Compound; Space group; Method; Remark; Result; experiment
KCrAs; P4/nmm; r2SCAN+rVV10; -; "largest local moment 3.33 μ_B; J_s 0.00 T; absolute DOS spin polarization at E_F 0.0 %; magnetic energy difference ΔE = E_other − E_FM (lowest-energy other order) -18 meV per magnetic atom"; -
FeO₄Ta; P2/c, No. 13; PBE; -; "largest local moment 3.71 μ_B; J_s 0.00 T; magnetic energy difference ΔE = E_other − E_FM (lowest-energy other order) -85 meV per magnetic atom"; FeO4Ta (P42/mnm): ordered moment = 2.96 μB (for Fe, 77 K)
Co₄TiZr; R3̄m, No. 166; r2SCAN; -; "largest local moment 1.58 μ_B; J_s 0.59 T; absolute DOS spin polarization at E_F 0.0 %"; -
PdCl2; R-3m; r2SCAN+rVV10; -; "largest local moment 1.23 μ_B; J_s 0.00 T; magnetic energy difference ΔE = E_other − E_FM (lowest-energy other order) -12 meV per magnetic atom"; -
EuMoN2; R-3m; PBE; -; "largest local moment 6.33 μ_B; J_s 1.53 T; absolute DOS spin polarization at E_F 53 %; magnetic energy difference ΔE = E_other − E_FM (lowest-energy other order) 21 meV per magnetic atom"; -
Ba₄Ni₃O₉; P312, No. 149; r2SCAN+U; the magnetic order is undecided; "largest local moment 1.68 μ_B; J_s 0.00 T; magnetic energy difference ΔE = E_other − E_FM (lowest-energy other order) 0.0 meV per magnetic atom"; -
CoMnF4; Pm; r2SCAN+U; -; "largest local moment 4.27 μ_B; J_s 0.11 T; magnetic energy difference ΔE = E_other − E_FM (lowest-energy other order) -14 meV per magnetic atom"; -
GaPt₃Pu₂; R3̄m, No. 166; PBE; -; "largest local moment 5.04 μ_B; J_s 1.13 T; absolute DOS spin polarization at E_F 81 %; magnetic energy difference ΔE = E_other − E_FM (lowest-energy other order) 14 meV per magnetic atom"; -
Gd₂MgSi₂; P4/mbm, No. 127; r2SCAN; -; "largest local moment 7.16 μ_B; J_s 0.00 T; absolute DOS spin polarization at E_F 0.0 %; magnetic energy difference ΔE = E_other − E_FM (lowest-energy other order) -28 meV per magnetic atom"; -
CoNiO₆Pt₂; Cmmm, No. 65; r2SCAN+U; -; "largest local moment 2.63 μ_B; J_s 0.00 T; magnetic energy difference ΔE = E_other − E_FM (lowest-energy other order) -4 meV per magnetic atom"; -
CuF₆Fe; P3̄1c, No. 163; r2SCAN+U; -; "largest local moment 4.01 μ_B; J_s 0.39 T; magnetic energy difference ΔE = E_other − E_FM (lowest-energy other order) -184 meV per magnetic atom"; -
CuFeS2; Cm; r2SCAN; -; "largest local moment 3.36 μ_B; J_s 0.00 T; magnetic energy difference ΔE = E_other − E_FM (lowest-energy other order) -312 meV per magnetic atom"; CuFeS2 (chalcopyrite, tetragonal, I-42d): ordered moment = 3.23 μB (for Fe, 300 K, powder neutron diffraction)